Formula & Symmetry & System & Method & Result & observed \\
\hline
monoclinic MnZnSb$_2$O$_7$ & C2 & ε_[010] = -0.8%, uniaxial & LDA & net magnetic moment μ 0.45 μB per atom & - \\
tetragonal MgO & P4$_2$/mnm & - & LDA & volume per atom 12.2 Å³ per atom & MgO (Fm-3m): volume = 9.28 Å³/atom (77 K, diffraction) \\